Simulation summary

Crystal; Symmetry; Case; observed; Theory; Remark; V/N [Å³ per atom]
SnWO5; I4mm; at p = 15 GPa; -; vdW-DF-cx; doubtful: it relaxed to a cell whose proportions differ from the given one's by over 8%; 14.2
BaMgHfTiO6; Pmmm; -; -; SevenNet-l3i5 (machine-learned potential); -; 13.2
CuPt-ordered InGaP2; R3m; -; -; DFT-PBEsol; -; 22.7
Ga3AlO6; R3; (0001) biaxial strain, ε = +3%; -; GFN1-xTB (tight binding); -; 10.7
LiBiCr4O8; I-4m2; uniaxially strained by +2.4% along [100]; -; SevenNet-l3i5 (machine-learned potential); -; 11.9
WMoTe4; P-6m2; -; -; optB88-vdW; -; 27.2
PbBi2ZrO6; R3; R3 ordering, 100% unlike pairs; -; SevenNet-0+D3(BJ) (machine-learned potential); -; 15.7
NbMo; Cmmm; -; -; MACE-MPA-0 (machine-learned potential); -; 16.8
24R-carborundum; -; at p = 8 GPa; SiC (24-layer polytype, R3m) at ambient pressure: volume = 10.37 Å³/atom (diffraction); PET-OMat-S+D3(BJ) (machine-learned potential); -; 9.9
alpha-elemental gallium; -; (001) biaxial strain, ε = -1.5%; unstrained Ga (Cmce): volume = 19.59 Å³/atom (diffraction); BLYP; -; 22.1
3R-copper aluminum dioxide; -; (0001) biaxial strain, ε = -1.6%; unstrained CuAlO2 (R-3m): volume = 10.04 Å³/atom (diffraction); PET-OMat-S (machine-learned potential); -; 9.9
InAl3N4; Cm; -; -; DFT (LDA); -; 11.4
ZrTi3O8; P-4m2; uniaxially strained by -1.5% along [110]; -; PET-OMat-S (machine-learned potential); -; 12.4
AgI (silver monoiodide); F-43m; initialized in the I-4m2 phase; volume = 34.31 Å³/atom (diffraction); DFT (LDA); -; 32.2
CdZnO2; P3m1; -; -; AM05; -; 14.0
In3BAs3Bi; Amm2; -; -; DFT-PBEsol; -; 23.4